Calculated properties

CdZnSeTe (#160), +0.8% biaxial strain in the (10-10) plane; HSE06 hybrid DFT; calculated smallest direct gap 1.528 eV
α-quartz SiO2 (#154), +2% biaxial strain in the (0001) plane, other dimensions held; DD-PBE0; calculated smallest direct gap 10.61 eV [measured: unstrained SiO2 (P42/mnm): optical gap 8.75 eV (single crystal, 290 K, optical absorption threshold)]
rhombohedral InSe, +1.5% uniaxial strain along [1-100]; B3LYP; calculated smallest direct gap 1.218 eV [measured: unstrained InSe (rhombohedral, R3m): smallest direct gap 1.35 eV]
GeSb4Se7 (#164), +1.5% shear strain between [1-100] and [0001]; HSE06 hybrid DFT; calculated smallest direct gap 0.370 eV